First-principles data

Formula  Space group  Functional  K_0 [GPa]  experimental value
α-Ta  -  EAM (force field)  192  bulk modulus 191 GPa (bcc)
tetragonal ordered Hf0.5Ti0.5N  P4/mmm  PET-MAD-S 1.6 (machine-learned potential)  236  -
orthorhombic ordered W0.25Mo0.75Te2  Imm2  rVV10  40  -
tetragonal ZrSiTe  P4/nmm  DFT (PBE)  38  bulk modulus 40.9 GPa (single crystal, high-pressure single-crystal X-ray diffraction)
half-Heusler HfPtGe  -  DFT (LDA)  174  -
cubic NbC  -  DFT (PBEsol)  322  bulk modulus 296 GPa
Sc2InAl2N5  R-3m  PET-MAD-S 1.6+D3(BJ) (machine-learned potential)  227  -
In3Sc2N5  R-3m  DFT (PBEsol)  189  -
Ag  -  PET-MAD-S 1.6 (machine-learned potential)  84  bulk modulus 103 GPa (fcc, isothermal)
bcc Sr  -  PET-OMAD-S (machine-learned potential)  12  Sr (Fm-3m): bulk modulus 11.6 GPa (300 K)
tetragonal BaTaAsO2  P4/mmm  DFT (PBEsol)  133  -
InScO3  R32  MACE-MPA-0 (machine-learned potential)  160  -